Formula, Space group, Case, Functional, Result, observed
CuPt-ordered InGaP2, R3m, "(11-20) surface, 4.1 Å film", DFT (PBEsol), electron affinity 3.59 eV, -
BN, "F4̄3m, no. 216", -, DFT (PBE), volume 5.9 Å³ per atom, volume = 5.91 Å³/atom (diffraction)